First-principles data

1. Sn2TeSe6, neutral Sn-on-Se antisite (next to 1 Sn and 2 Te) in a sheet, 27-atom cell: PBEsol (remark: doubtful) electron affinity χ 4.84 eV
2. ZrSnS4 (Cm), sheet, 1 layer: r2SCAN+SOC electron affinity χ 6.22 eV
3. (11-20)-oriented HgZn4Se2Te3 surface (R3m), 6.3 Å slab: PBEsol electron affinity χ 3.80 eV
4. Hf3TiS8 (R-3m), 2D sheet, 1-layer: r2SCAN+D3(BJ) electron affinity χ 5.52 eV
5. ScCuOS (R-3m), (11-20) surface, 5.4 Å film: HSE06 electron affinity χ 2.98 eV
6. (010)-oriented LaSeO3F surface (P-1), 13.4 Å slab: r²SCAN electron affinity χ 1.25 eV
7. (100)-oriented matlockite-type BaFI surface, 13.8 Å slab: HSE06@PBE electron affinity χ 1.23 eV
8. RbNa5As2 (Immm), (010) surface, 4.5 Å film: r²SCAN electron affinity χ 1.99 eV
9. (100)-oriented Rb4OBr2 surface (I4/mmm), 8.1 Å slab: PBEsol+D3 electron affinity χ 1.25 eV
10. (11-20)-oriented potassium calcium bromide surface (R-3), 7.6 Å slab: WC electron affinity χ 2.39 eV
11. SnPt2O6, neutral missing oxygen atom (next to 1 Pt and 2 Sn) in a sheet, periodic cell with 27 atoms: HSE06 (remark: doubtful) electron affinity χ 5.08 eV
12. (010)-oriented AgGeSiP3 surface (Cm), 3.8 Å slab: HSE06 electron affinity χ 4.21 eV
13. CaZrO3, (010) film, about 10 Å thick (on the ordered crystal's own axes), with Sr for the outermost Ca: r²SCAN electron affinity χ 0.82 eV
14. (110)-oriented RbAgC2 surface (P4/mmm), 12.6 Å slab: HISS electron affinity χ 2.05 eV
15. (010)-oriented Cs2SiH2F4 surface (C2/m), 11.8 Å slab: N12-SX electron affinity χ 1.46 eV
16. AgBr3 (R-3m), (10-10) surface, 12.1 Å film: r²SCAN electron affinity χ 6.12 eV
17. InGaPSb (Pmm2), (100) surface, 10.5 Å film: rev-vdW-DF2 electron affinity χ 4.12 eV
18. (100)-oriented PtGaS surface (P21), 11.0 Å slab: r2SCAN+SOC electron affinity χ 5.03 eV
19. (111)-oriented Ca2RuH6 surface (Fm-3m), 16.4 Å slab: HSE06 electron affinity χ 0.90 eV
20. (100)-oriented BeAg2SnSe4 surface (I-4), 8.8 Å slab: HSE06 electron affinity χ 3.67 eV
21. (11-20)-oriented Y3ScC2Se2 surface (P3m1), 7.3 Å slab: PBEsol electron affinity χ 2.69 eV
22. (110)-oriented BaScAuS3 surface (Cmcm), 3.8 Å slab: HISS electron affinity χ 2.81 eV
23. (010)-oriented germanium monoselenide surface (Imm2), 15.8 Å slab: r2SCAN+rVV10 electron affinity χ 4.54 eV; vs measured: GeSe (Pnma): electron affinity 4.27 eV (ionisation energy less the band gap)
24. YFeF6, 2D sheet: r2SCAN+rVV10 electron affinity χ 5.97 eV